DFT results

crystal & space group & system & functional & remark & volume [Å³ per atom] & measured \\
\hline
Ir & - & under biaxial strain of -1.5% in the (001) plane & GFN1-xTB (tight binding) & - & 15.0 & unstrained Ir (Fm-3m): volume 14.15 Å³/atom (diffraction) \\
K2Te & Fm-3m & at 3 GPa & DFT-PBEsol & - & 37.9 & K2Te (Fm-3m) at ambient pressure: volume 46.50 Å³/atom (diffraction) \\
trigonal RuIrAgCu & P3m1, #156 & - & DFT-PBEsol & - & 14.0 & - \\
C & R-3m & - & optB88-vdW & - & 8.9 & C (Fd-3m): volume 5.67 Å³/atom (diffraction) \\
ScAg4 & I4/m & - & DFT (LDA) & - & 16.5 & volume 17.58 Å³/atom (diffraction) \\
nickeline (NiAs) & P6$_{3}$/mmc, #194 & under biaxial strain of +2% in the (0001) plane & PET-OMat-S (machine-learned potential) & - & 14.7 & unstrained NiAs (P63/mmc): volume 14.07 Å³/atom (diffraction) \\
B2 RuAl & - & +1.6% [110] uniaxial strain & DFT (LDA) & - & 13.1 & unstrained RuAl (Pm-3m): volume 13.39 Å³/atom (diffraction) \\
trigonal BaGaGeH & P3m1, #156 & - & DFT (LDA) & - & 20.0 & - \\
NiRu & P4/mmm & - & DFT-PBEsol & - & 11.9 & - \\
NiPtAl2 & P4/mmm & - & DFT-PBEsol & - & 13.2 & - \\
zinc blende AlP & - & at 1.5 gigapascals & DFT-PBEsol & - & 20.2 & - \\
cubic Mg$_{2}$SiS$_{4}$ & Fd$\bar{3}$m, #227 & - & PET-OMAD-S+D3(BJ) (machine-learned potential) & - & 18.0 & - \\
tetragonal YRu$_{2}$Si$_{2}$ & I4/mmm, #139 & - & PET-OMAD-S (machine-learned potential) & - & 16.2 & - \\
half-Heusler ZrCoSb & - & - & DFT (LDA) & - & 17.8 & - \\
Al & Fm-3m & -1% biaxial strain in the (110) plane & DFT-PBEsol & doubtful: the k-mesh, or the interpolation on it, may be too coarse & 16.1 & unstrained Al (Fm-3m): volume 16.60 Å³/atom (diffraction) \\
tetragonal Li$_{2}$CN$_{2}$ & I4/mmm, #139 & +2% [001] uniaxial strain & PET-OMAD-S (machine-learned potential) & - & 11.7 & unstrained Li2CN2 (I4/mmm): volume 11.78 Å³/atom (diffraction) \\
tetragonal TiTaW$_{2}$ & P4mm, #99 & - & DFT-PBEsol & - & 16.2 & - \\
tetragonal IrPtNiAl$_{3}$ & P4mm, #99 & - & DFT-r2SCAN & - & 13.2 & - \\
Ag & - & - & DFT-r2SCAN & - & 17.3 & volume 17.06 Å³/atom (diffraction) \\
luzonite Cu$_{3}$AsS$_{4}$ & - & - & DFT-r2SCAN & - & 18.1 & Cu3AsS4 (Pmn21): volume 18.27 Å³/atom (diffraction) \\
cubic Cd$_{4}$SeS$_{3}$ & P$\bar{4}$3m, #215 & - & PET-OMAD-S (machine-learned potential) & - & 25.5 & - \\
ZnTe & - & at 1.5 gigapascals & MS2 & - & 27.1 & ZnTe (F-43m) at ambient pressure: volume 28.22 Å³/atom (diffraction) \\
zinc blende GaN & F$\bar{4}$3m, #216 & - & LAK & - & 11.8 & GaN (P63mc): volume 11.52 Å³/atom (diffraction) \\
tetragonal NbWMo & I4mm, #107 & - & DFT-r2SCAN & - & 16.4 & - \\